Formula  Space group  System  observed  Functional  Remark  Result
moschelite (HgI)  I4/mmm  -  volume = 34.92 Å³/atom (150 K, diffraction)  rev-vdW-DF2  -  atomic volume 35.5 Å³/atom
Li2Sr6SbAsO12  R-3  +1.6% biaxial strain in (11-20), no Poisson relaxation  -  r2SCAN+SOC  doubtful  harmonic mean of the directional hole effective masses 2.231 m_0
CoNi2Cu2  R3m  -0.75% biaxial strain in the (0001) plane  -  r²SCAN  -  cell parameter a 2.458 Å; c-axis lattice parameter 30.95 Å; theoretical density 9.334 g/cm^3; mean NN distance 2.456 Å; shortest Cu–neighbor distance in the first coordination shell 2.458 Å; maximum distance from Cu to its first-shell neighbors 2.549 Å
RbNbF3  Pm-3m  uniaxial strain ε = +2.4% along [110]  -  PBEsol  -  density of electronic states g(E) within roughly 0.2 eV on either side of the Fermi level 1.212 states/eV per atom
BaSrZr2O6  Pmm2  -  -  PBEsol  doubtful  harmonic mean of the directional hole effective masses 1.321 m_0
HfZr2TiO8  I-42m  uniaxial [110] strain of +1.5%, laterally clamped  -  r²SCAN  -  theoretical minimum direct band gap 3.942 eV
cubic RbCdF3  -  [001]–[110] shear strain: +0.75%  -  TPSS  -  effective mass of electrons 0.44 m_0
CdZnS2  P-4m2  -  -  MACE-MPA-0 (machine-learned potential)  -  atomic volume 23.0 Å³/atom
β-FeB  Pnma  antiferromagnetic order between adjacent (010) planes  FeB (Pnma): volume = 8.23 Å³/atom (300 K, diffraction)  AM05  -  atomic volume 7.7 Å³/atom
monoclinic ZrO2  P21/c  -  band gap = 5.83 eV (monoclinic, direct)  HSE06@PBE  -  theoretical E_gap 5.57 eV
Sn3C5  P-43m  -  -  LAK  -  formation energy per atom 1.23 eV per atom
ordered Mo0.875W0.125  Im-3m  uniaxial strain ε = -1% along [001]  -  PBEsol  -  total energy per atom referenced to zero strain 2.180 meV per atom; uniaxial stress σ (positive in tension) -4.342 GPa